Calculated properties

The (100) surface of monoclinic LaGa3 in C2/m, No. 12 (10.9 Å thick layer) was studied in HSEsol, where its calculated VBM–CBM gap equals 0.00 eV. The (100) surface of Pt3Si in Pnma (5.5 Å film) was studied in r2SCAN+rVV10, where its calculated VBM–CBM gap equals 0.00 eV. Within HSE06, the (001) surface of MnP-type NiSi in Pnma (13.8 Å film) is found to have a calculated VBM–CBM gap of 0.00 eV. Experiment gives bulk NiSi (Pnma) a band gap of 0 eV (metallic, no gap). The (010) surface of monoclinic ordered Mg0.5Cd0.25Hg0.25Se in Cm, No. 8 (10.7 Å thick layer) was studied in HISS+SOC, where its calculated VBM–CBM gap equals 2.72 eV. Within HSE06, the (110) surface of Cu2ZnGeS2Se2 in Pmn21 (10.0 Å film) is found to have a calculated VBM–CBM gap of 2.11 eV. Experiment gives Cu2ZnGeS2Se2 (alloy, I-4) a band gap of 1.69 eV (film, external quantum efficiency edge). Within HSE06, the (100) surface of monoclinic Au5In2 in C2/c, No. 15 (13.1 Å thick layer) is found to have a calculated VBM–CBM gap of 0.00 eV. An atomically thin sheet of monoclinic nickel disulfide (NiS2) in P21/c, No. 14 (1-layer) was studied in optB88-vdW, where its calculated VBM–CBM gap equals 0.91 eV. In the lab, bulk NiS2 (pyrite, Pa-3) shows a band gap of 0.3 eV. Within HSE03, the (110) surface of monoclinic Ca4O3F2 in C2/m, No. 12 (12.6 Å thick layer) is found to have a calculated VBM–CBM gap of 3.18 eV. Within MS-PBEl, orthorhombic Ca2CoCu2O5 in Cmmm, No. 65 is found to have a calculated VBM–CBM gap of 0.00 eV. A thin (001)-oriented layer of RhSb (thickness of about 10 Å, with substitution of the outermost Sb by Bi) was studied in HISS, where its calculated VBM–CBM gap equals 0.00 eV. Within r2SCAN+SOC, the (110) surface of NbW4Mo5 in P4/mmm (8.9 Å film) is found to have a calculated VBM–CBM gap of 0.00 eV. Within HSE06, the (10-11) surface of rhombohedral Mg2Rh3Ge2 in R-3m, No. 166 (7.2 Å thick layer) is found to have a calculated VBM–CBM gap of 0.00 eV. The (110) surface of Ir3PtGa4 in P4/mmm (10.3 Å film) was studied in HSE06, where its calculated VBM–CBM gap equals 0.00 eV. Within HISS, the (001) surface of HfPdAu2 in Pmmn (20.0 Å film) is found to have a calculated VBM–CBM gap of 0.00 eV. Within r2SCAN+rVV10, monoclinic Nb2NiGe2 in C2/m, No. 12 is found to have a calculated VBM–CBM gap of 0.00 eV. The (100) surface of tetragonal CaBi2F8 in I4/mmm, No. 139 (8.4 Å thick layer) was studied in HSE06, where its calculated VBM–CBM gap equals 5.92 eV. Within HISS, the (10-10) surface of La2PdAl6 in P-3m1 (15.7 Å film) is found to have a calculated VBM–CBM gap of 0.00 eV. rhombohedral ordered CdGeAs1.75P0.25 in R3m, No. 160 was studied in PBEsol, where its calculated VBM–CBM gap equals 0.00 eV. The (10-10) surface of hexagonal Ca6AuSb2 in P-62m, No. 189 (7.1 Å thick layer) was studied in HISS, where its calculated VBM–CBM gap equals 0.00 eV. Within HSE06, cubic RuRhAl2 in Fm-3m, No. 225 is found to have a calculated VBM–CBM gap of 0.00 eV. Within PBEsol, the (101) surface of CuAl2-type dichromium boride (8.1 Å thick layer) is found to have a calculated VBM–CBM gap of 0.00 eV. In the lab, bulk Cr2B (tetragonal, I4/mcm) shows a band gap of 0 eV (metallic, no gap). Within optB88-vdW, monoclinic Hf2ZrNi3PdAs4 in Cm, No. 8 is found to have a calculated VBM–CBM gap of 0.40 eV. A thin (10-10)-oriented layer of ordered Zr0.5Ti0.5Mn2 (thickness of about 12 Å, with substitution of the outermost Mn by Cr) was studied in PBEsol, where its calculated VBM–CBM gap equals 0.00 eV. The (101) surface of tetragonal K2SCl4Br2 in I4/m, No. 87 (5.7 Å thick layer) was studied in HSEsol, where its calculated VBM–CBM gap equals 3.02 eV.